Simulation summary

compound; space group; case; theory; remark; highest phonon wavenumber at q = 0 (without LO–TO splitting) [cm⁻¹]; experiment
LuGaO3; C2/m; -; PBEsol; without LO-TO splitting; 702; -
Ti5Ru3Ga2; P3m1; -; PET-OMat-S (machine-learned potential); without LO-TO splitting; 289; -
2H-AgGaO₂; P6₃/mmc, #194; -; MACE-MPA-0 (machine-learned potential); without LO-TO splitting; 630; AgGaO2 (3-layer polytype, R-3m): highest zone-centre phonon = 674 cm⁻¹ (powder, Raman)
U2Mn; P6/mmm; -; PET-OMat-S (machine-learned potential); without LO-TO splitting; 180; -
Al₅NiTaW; Pmm2, #25; -; HSE06; without LO-TO splitting; 410; -
AsFeNb; P6̄2m, #189; -; LDA; "not the ground state; without LO-TO splitting"; 308; -
Ca4ZnO5; I4; -; rigid-ion Morse (force field); without LO-TO splitting; 564; -
HfAlGa2; P4/mmm; -; PBEsol; without LO-TO splitting; 281; -
HgPb₃Se₂Te₂; R3̄m, #166; -; GFN1-xTB (tight binding); without LO-TO splitting; 186; -
AlAuNb; P6₃/mmc, #194; -; HSE06; without LO-TO splitting; 332; -
Pr₂SiZn; P4/mmm, #123; -; SevenNet-0 (machine-learned potential); without LO-TO splitting; 168; -
C22H12N2O2S; P-1; at 3 GPa; r²SCAN+D3(BJ); without LO-TO splitting; 3286; -
MnSbZr; P4/nmm, #129; -; MACE-MPA-0 (machine-learned potential); "doubtful: it relaxed to a cell whose proportions differ from the given one's by over 8%; without LO-TO splitting"; 220; -
Co₂Ga₂Sn; P3̄m1, #164; -; HSE06; without LO-TO splitting; 268; -
Al₅LaPd; P4/mmm, #123; -; r2SCAN; without LO-TO splitting; 332; -
TlAuCdS2; P2/c; -; LDA; without LO-TO splitting; 336; -
MgSn₃Sr₂; Cm, #8; -; PET-OMat-S (machine-learned potential); without LO-TO splitting; 229; -
AgCuPd₄; C2/m, #12; -; PET-OMAD-S (machine-learned potential); without LO-TO splitting; 223; -
MoIr5Si4; P4/mmm; -; MACE-MPA-0 (machine-learned potential); without LO-TO splitting; 365; -
BeSnPBi; Cc; -; PET-OMAD-S (machine-learned potential); without LO-TO splitting; 616; -
Co₄Ni₂Pd₃; C2/m, #12; -; PBEsol; without LO-TO splitting; 262; -
Sn5Ge3Si2; Imm2; -; PET-MAD-S 1.6 (machine-learned potential); without LO-TO splitting; 341; -
BaSrHgGe; F-43m; -; PBEsol; without LO-TO splitting; 106; -
Ga₃Y; Pm3̄m, #221; on the lattice of YPt3; r2SCAN; without LO-TO splitting; 251; -